Computed values

compound  space group  system  functional  result  lab value
Rh$_2$PtMgO$_6$  Cmmm  -  DFT (r2SCAN)  ΔE$_f$ -1.24 eV atom⁻¹  -
cubic RbCdF3  Pm-3m  -  DFT (r2SCAN)  ε$_∞$ 2.30; min. optical phonon freq. (Γ point) 68 cm⁻¹; highest Γ-point phonon frequency including LO–TO splitting 474 cm⁻¹  -
Pt$_3$SrB$_2$  P6/mmm  -  DFT (r2SCAN)  crystallographic density D$_x$ 13.27 g/cm3; cohesive energy 5.75 eV atom⁻¹; D(E$_F$) 0.271 per eV per atom  -
TbK$_2$RbCl$_6$  R3  -  DFT (r2SCAN)  static ε$_r$ 6.3  -
CsRbN$_6$  P4/mcc  -  hybrid DFT (HSE06)  calculated E$_g$^dir 5.55 eV; calculated E$_{gap}$ with SO coupling 5.55 eV  -
LaAgNb4O12  Pmc21  -  DFT (r2SCAN)  calculated energy band gap 0.86 eV  -
B$_2$SeS  R$\bar{3}$m  -  DFT (r2SCAN)  mean atomic volume 15.8 Å^3/atom  -
Cu$_2$BaS$_2$  I4/mmm  -  DFT (r2SCAN)  static ε$_r$ 22.6  -
Fe$_2$MgB$_2$  I4/mmm  -  DFT (r2SCAN)  ΔE$_f$ -0.12 eV atom⁻¹  -
SnPb$_2$Rh$_3$  P6/mmm  -  DFT (r2SCAN)  magnetic moment per atom 0.00 μB per atom  -
Li3AgS2  Ibam  -  hybrid DFT (HSE06)  ΔE$_f$ -1.13 eV atom⁻¹  -
Ti$_2$CaN$_3$  Immm  -  DFT (r2SCAN)  mean atomic volume 11.8 Å^3/atom  -
Ca3In  Fm-3m  -  PET-OMat, harmonic, on a structure that the potential relaxed and DFT didn't  MLIP-predicted lowest ω$_{opt}$(Γ) (< 0 if imaginary) 79 cm⁻¹; highest Γ-point phonon frequency without LO-TO splitting (machine-learning potential) 179 cm⁻¹; MLIP-predicted frequency of the softest cell-doubling mode (negative for an unstable mode) -20 cm⁻¹; most negative phonon frequency (MLIP, 0 if no imaginary modes) -20 cm⁻¹; highest phonon frequency from a machine-learned interatomic potential 198 cm⁻¹  -
ZrCu2Be3  P6/mmm  -  DFT-PBEsol  bulk resistivity at room temperature 16.9 micro-ohm cm  -
CaTe$_2$O$_5$  Pbcn  -  r²SCAN+rVV10  ΔE$_f$ -1.77 eV atom⁻¹  -
NbLi$_3$S$_4$  I$\bar{4}$2m  -  DFT (r2SCAN)  mean atomic volume 21.8 Å^3/atom  -
Pd$_2$LaSi$_2$  I4/mmm  -  DFT (r2SCAN)  ρ(300 K) for 8 nm × 8 nm wire from r2SCAN 17.9 micro-ohm cm  -
PdLi  P$\bar{6}$m2  pair: Li Pd  PET-MAD, in a cluster expansion on structures that the potential relaxed and DFT didn't  critical temperature for disordering predicted by a machine-learned interatomic potential's cluster expansion 1430 K; complete disordering temperature (MLIP-based cluster expansion) 1570 K; fraction of antisite defects at 1000 K (ML potential cluster expansion) 1.7 %; energy of ordering from the cluster expansion of a machine-learned force field 101 meV per atom  -
CaTaO3(OH)  Pc  -  DFT (r2SCAN)  hydrostatic charge constant (d$_h$) 7.0 pC/N; highest piezoelectric charge constant in shear 20.0 pC/N; largest squared coupling factor of the thickness-shear mode 10.1 %  -
AgLiSO$_4$  I$\bar{4}$  -  r²SCAN+rVV10  mean atomic volume 12.1 Å^3/atom  -
CsCl-type GaIr  -  -  DFT (r2SCAN)  ΔE$_f$ -0.44 eV atom⁻¹  formation enthalpy -86.6 kJ/mol (298 K, direct synthesis calorimetry)
α-sodium hexafluoroarsenate  -  -  DFT (r2SCAN)  mean atomic volume 13.8 Å^3/atom  -
aluminum vanadate (AlVO$_4$)  P$\bar{1}$  -  DFT (r2SCAN)  magnetic moment per atom 0.00 μB per atom  -
Th$_2$N$_2$ClF  P4/nmm  temperature: 300  DFT (r2SCAN)  largest eigenvalue of κ$_{lat}$ (r2SCAN, phonon BTE, T = 300 K) 8.22 W/(m K); lattice thermal conductivity along the least conductive direction at 300 K (r2SCAN) 1.09 W/(m K); ratio of the largest to the smallest principal lattice thermal conductivity at 300 K calculated with r2SCAN 7.5; isotopically pure average lattice thermal conductivity at 300 K (r2SCAN, BTE) 5.88 W/(m K); mean fractional phonon linewidth ⟨Γ/ω⟩ at T = 300 K from r²SCAN 2.2 %; relative coherence contribution to the lattice thermal conductivity at 300 K (BTE, r2SCAN) 4 %  -